Calculated properties

Q: What does DFT (PBEsol) give for GaCu<sub>6</sub>Au in Amm2, no. 38?
A: The cell parameter a is 4.241 angstrom, the b is 5.218 angstrom, the c lattice constant is 9.030 angstrom, the D<sub>calc</sub> is 10.77 g/cc, the average nearest-neighbour interatomic distance is 2.563 angstrom and the avg. distance from Au to its 12 NNs is 2.620 angstrom.

Task: estimate the DFT (r2SCAN) result for MgLa<sub>4</sub>Sr in P4/mmm, no. 123.
Answer: cell parameter a 3.836 angstrom, c lattice constant 15.53 angstrom, D<sub>calc</sub> 4.852 g/cc, average nearest-neighbour interatomic distance 3.605 angstrom and avg. distance from Sr to its 12 NNs 4.026 angstrom

Task: estimate the DFT (PBEsol) result for Sc4C2SbAs in Amm2.
Answer: cell parameter a 13.64 angstrom, b 3.368 angstrom, c lattice constant 5.817 angstrom, D<sub>calc</sub> 4.977 g/cc, average nearest-neighbour interatomic distance 2.442 angstrom and avg. distance from As to its 6 NNs 2.801 angstrom

Task: estimate the DFT (r2SCAN) result for gold-site mercury in In<sub>3</sub>Au<sub>2</sub>Pd<sub>3</sub> in P6<sub>3</sub>/mcm, no. 193 (1 in every 8 substituted).
Answer: cell parameter a 7.968 angstrom, c lattice constant 5.510 angstrom and atomic volume change ΔΩ/Ω<sub>0</sub> 0.480 %

Task: estimate the r²SCAN+D3(BJ) result for Sn<sub>2</sub>CaS<sub>5</sub> in Pmmn, no. 59.
Answer: cell parameter a 3.814 angstrom, b 17.38 angstrom, c lattice constant 6.460 angstrom, D<sub>calc</sub> 3.396 g/cc, average nearest-neighbour interatomic distance 2.429 angstrom and average interlayer spacing 8.690 angstrom

Q: What does DFT (r2SCAN) give for W<sub>2</sub>Nb in P-3m1, no. 164?
A: The cell parameter a is 4.529 angstrom and the c lattice constant is 5.561 angstrom.

Task: estimate the DFT (r2SCAN) result for Na substituting for Ca (5-fold site) in Ca4Au2Ge in R-3m (25% Na).
Answer: cell parameter a 5.022 angstrom, c lattice constant 24.81 angstrom, average of the 5 shortest interatomic distances from the doping site 3.098 angstrom and atomic volume change ΔΩ/Ω<sub>0</sub> -3.092 %

Task: estimate the DFT (r2SCAN) result for CsNa2As in Pmmn.
Answer: cell parameter a 5.095 angstrom, b 7.123 angstrom and c lattice constant 7.489 angstrom

Q: What does DFT (r2SCAN) give for S substituting for N (next to 3 Hf and 3 Sc) in Sc4Hf3TaN8 in R-3m (1 in 16)?
A: The cell parameter a is 6.397 angstrom, the c lattice constant is 15.75 angstrom, the average of the 6 shortest interatomic distances from the doping site is 2.403 angstrom and the atomic volume change ΔΩ/Ω<sub>0</sub> is 2.965 %.

Q: What does DFT (r2SCAN) give for La2Ag3Cu in Pmm2?
A: The cell parameter a is 3.827 angstrom, the b is 4.653 angstrom, the c lattice constant is 8.053 angstrom, the D<sub>calc</sub> is 7.700 g/cc, the average nearest-neighbour interatomic distance is 2.831 angstrom and the avg. distance from Cu to its 3 NNs is 2.627 angstrom.

Q: What does DFT (r2SCAN) give for aluminum-site silicon in AlCuPt<sub>2</sub> in P4/mmm, no. 123 (dopant: Si, 25%)?
A: The cell parameter a is 3.957 angstrom, the c lattice constant is 3.501 angstrom, the average of the 12 shortest interatomic distances from the doping site is 2.688 angstrom and the atomic volume change ΔΩ/Ω<sub>0</sub> is -0.341 %.

Q: What does DFT (r2SCAN) give for PtRuTa<sub>2</sub> in C2/m, no. 12?
A: The cell parameter a is 9.310 angstrom, the b is 5.710 angstrom, the c lattice constant is 4.838 angstrom, the D<sub>calc</sub> is 17.01 g/cc, the average nearest-neighbour interatomic distance is 2.712 angstrom and the interaxial angle β in the conventional cell is 92.33 °.

Q: What does r²SCAN+D3(BJ) give for tellurium-site selenium (site 1 of 6) in Bi<sub>2</sub>ScSbTe<sub>6</sub> in Pm, no. 6 (1 in every 24 substituted)?
A: The cell parameter a is 7.465 angstrom, the b is 4.265 angstrom, the c lattice constant is 10.71 angstrom, the average of the 6 shortest interatomic distances from the doping site is 3.114 angstrom and the atomic volume change ΔΩ/Ω<sub>0</sub> is -0.648 %.

Q: What does DFT (r2SCAN) give for AlCuSTe in I2<sub>1</sub>2<sub>1</sub>2<sub>1</sub>, no. 24?
A: The cell parameter a is 5.679 angstrom, the b is 5.692 angstrom and the c lattice constant is 11.19 angstrom.

Task: estimate the DFT (PBEsol) result for a (001) film of Zn3In (about 8 Å thick).
Answer: cell parameter a 5.264 angstrom, b 12.55 angstrom, average nearest-neighbour interatomic distance 2.625 angstrom and thickness between the outermost atoms 6.554 angstrom

Task: estimate the DFT (r2SCAN) result for CaYSe2 in P4/mmm.
Answer: cell parameter a 4.114 angstrom and c lattice constant 5.824 angstrom

Task: estimate the DFT (r2SCAN) result for As substituting for S (site 3 of 5) in Cd5ZnS5Te in Cm (1 in 15).
Answer: cell parameter a 15.62 angstrom, b 4.090 angstrom, c lattice constant 10.09 angstrom, average of the 4 shortest interatomic distances from the doping site 2.506 angstrom and atomic volume change ΔΩ/Ω<sub>0</sub> 0.558 %

Q: What does DFT (r2SCAN) give for sulfur-site phosphorus in Ti<sub>3</sub>S in Cmcm, no. 63 (1 in every 6 substituted)?
A: The cell parameter a is 3.354 angstrom, the b is 9.376 angstrom, the c lattice constant is 7.672 angstrom, the average of the 9 shortest interatomic distances from the doping site is 2.545 angstrom and the atomic volume change ΔΩ/Ω<sub>0</sub> is 0.519 %.

Task: estimate the DFT (r2SCAN) result for lanthanum-site zirconium in PdRuLaSi<sub>2</sub> in I-4m2, no. 119 (1 in every 9 substituted).
Answer: cell parameter a 4.126 angstrom, c lattice constant 10.30 angstrom, average of the 16 shortest interatomic distances from the doping site 3.196 angstrom and atomic volume change ΔΩ/Ω<sub>0</sub> -1.812 %

Q: What does DFT (r2SCAN) give for Pb6SSe2Te3 in P3m1?
A: The cell parameter a is 4.470 angstrom and the c lattice constant is 21.88 angstrom.

Q: What does DFT (PBEsol) give for Ga2SnBi2 in I4/mmm?
A: The cell parameter a is 3.823 angstrom and the c lattice constant is 17.47 angstrom.

Task: estimate the DFT (r2SCAN) result for hafnium-site vanadium in SnHfMg<sub>2</sub>O<sub>6</sub> in R3, no. 146 (1 in every 4 substituted).
Answer: cell parameter a 5.221 angstrom, c lattice constant 14.07 angstrom, average of the 6 shortest interatomic distances from the doping site 1.985 angstrom and atomic volume change ΔΩ/Ω<sub>0</sub> -1.626 %

Q: What does DFT (r2SCAN) give for Hf<sub>4</sub>NO in P2<sub>1</sub>/c, no. 14?
A: The cell parameter a is 6.386 angstrom, the b is 5.096 angstrom, the c lattice constant is 6.472 angstrom, the D<sub>calc</sub> is 13.49 g/cc, the average nearest-neighbour interatomic distance is 2.228 angstrom and the interaxial angle β in the conventional cell is 119.6 °.

Task: estimate the DFT (r2SCAN) result for thallium-site lead (site 1 of 2) in InTl<sub>2</sub>RbBr<sub>4</sub> in P2/m, no. 10 (1 in every 8 substituted).
Answer: cell parameter a 8.273 angstrom, b 4.707 angstrom, c lattice constant 8.238 angstrom, average of the 6 shortest interatomic distances from the doping site 3.128 angstrom and atomic volume change ΔΩ/Ω<sub>0</sub> -0.430 %

Q: What does DFT (r2SCAN) give for NiLaN in P4<sub>2</sub>/mmc, no. 131?
A: The cell parameter a is 3.691 angstrom and the c lattice constant is 7.243 angstrom.

Q: What does DFT (PBEsol) give for titanium-site silver in Ruddlesden–Popper Ti<sub>2</sub>Sr<sub>3</sub>O<sub>7</sub> (dopant: Ag, 25%)?
A: The cell parameter a is 3.916 angstrom, the c lattice constant is 20.28 angstrom, the average of the 6 shortest interatomic distances from the doping site is 2.040 angstrom and the atomic volume change ΔΩ/Ω<sub>0</sub> is 1.927 %.

Task: estimate the DFT (r2SCAN) result for titanium-site hafnium (3-fold site) in Ti<sub>3</sub>C<sub>2</sub>Si in P6<sub>3</sub>/mmc, no. 194 (1 in every 24 substituted).
Answer: cell parameter a 3.078 angstrom, c lattice constant 17.72 angstrom, average of the 3 shortest interatomic distances from the doping site 2.191 angstrom and atomic volume change ΔΩ/Ω<sub>0</sub> 0.923 %

Task: estimate the r²SCAN+D3(BJ) result for P substituting for Se (site 1 of 3) in ZrSn4S7Se3 in P3m1 (1 in 9).
Answer: cell parameter a 3.693 angstrom, c lattice constant 30.16 angstrom, average of the 3 shortest interatomic distances from the doping site 2.614 angstrom and atomic volume change ΔΩ/Ω<sub>0</sub> -0.364 %

Task: estimate the DFT (r2SCAN) result for indium-site lithium in corundum-type indium sesquioxide (dopant: Li, 6.25%).
Answer: cell parameter a 5.492 angstrom, c lattice constant 14.57 angstrom, average of the 6 shortest interatomic distances from the doping site 2.246 angstrom and atomic volume change ΔΩ/Ω<sub>0</sub> -0.530 %

Q: What does DFT (PBEsol) give for palladium-site copper (next to 4 Co, 5 Ni and 3 Pd) in Ni<sub>3</sub>Pd<sub>3</sub>Co<sub>2</sub> in Cm, no. 8 (1 in every 9 substituted)?
A: The cell parameter a is 10.95 angstrom, the b is 2.599 angstrom, the c lattice constant is 8.584 angstrom, the average of the 12 shortest interatomic distances from the doping site is 2.549 angstrom and the atomic volume change ΔΩ/Ω<sub>0</sub> is -1.213 %.

Task: estimate the DFT (r2SCAN) result for antimony-site silicon in Y<sub>2</sub>Sb in I4/mmm, no. 139 (1 in every 10 substituted).
Answer: cell parameter a 4.440 angstrom, c lattice constant 16.91 angstrom, average of the 9 shortest interatomic distances from the doping site 3.090 angstrom and atomic volume change ΔΩ/Ω<sub>0</sub> -0.918 %

In experiments on Sr3V2O8 (R-3m), a = 5.622, c = 20.115 Å (trigonal R-3m, 300 K, powder XRD).
Task: estimate the hybrid DFT (HSE06) result for palmierite-type strontium orthovanadate.
Answer: cell parameter a 5.642 angstrom, c lattice constant 20.06 angstrom, D<sub>calc</sub> 4.438 g/cc, average nearest-neighbour interatomic distance 1.878 angstrom and avg. distance from Sr to its 6 NNs 2.650 angstrom